Simulation summary

- cubic Rh7Co (No. 225): SCAN+rVV10 (remark: not the ground state) magnetic moment 0.44 μB/atom
- tetragonal YScCu (No. 107), using the YScAg cell parameters: AM05 magnetic moment 0.00 μB/atom
- hexagonal CrN (No. 189): r²SCAN-L magnetic moment 0.56 μB/atom
- orthorhombic Fr2Mn2BrCl5 (No. 38), +0.8% strain applied along the [100] axis: GGA-PBEsol (remark: not the ground state) magnetic moment 1.00 μB/atom
- rhombohedral MnRu2Sb (No. 166): r2SCAN meta-GGA magnetic moment 0.00 μB/atom
- tetragonal Na2Fe2OTe2 (No. 139): r2SCAN meta-GGA magnetic moment 1.14 μB/atom
- Cu3Au-type VPt3, -3% strain applied along the [001] axis: GGA-PBEsol magnetic moment 0.32 μB/atom; vs expt.: unstrained VPt3 (Pm-3m): saturation moment per atom = 0.025 μB (4.2 K, high-field magnetization to 150 kOe)
- cubic TiIrCo4 (No. 216): PBEsol+SOC magnetic moment 0.98 μB/atom
- Mn2Ga2Ge (P-3m1): r²SCAN+rVV10 magnetic moment 1.01 μB/atom
- tetragonal MgCeSn (No. 139), under biaxial strain of +3% in the (100) plane, other dimensions fixed: GGA-PBEsol magnetic moment 0.32 μB/atom
- L12 MnNi3 (No. 221), +1% strain applied along the [110] axis: rVV10+SOC magnetic moment 1.18 μB/atom; vs expt.: unstrained MnNi3 (Cu3Au type, Pm-3m): saturation moment per atom = 1.1 μB (0 K, ordered state)
- rhombohedral Cd2Mn3SSe4 (No. 160), using the Cd2Zn3SSe4 cell parameters: GGA-PBEsol magnetic moment 1.48 μB/atom